[r2SCAN] MnCuGa (P63/mmc): average DOS within approximately ±0.2 eV of the Fermi level = 0.485 states/eV per atom, spin polarization ratio near the Fermi energy = -54.28 %, maximum atom-resolved spin moment = 3.804 μB
[PBEsol] CaNb2O6 (No. 12), +1% biaxial strain in the (001) plane, other dimensions held (remark: without LO-TO splitting): highest Γ-point phonon frequency = 842 1/cm; vs experiment: unstrained CaNb2O6 (Pbcn): highest zone-centre phonon 904 cm⁻¹ (powder, FT-Raman at room temperature)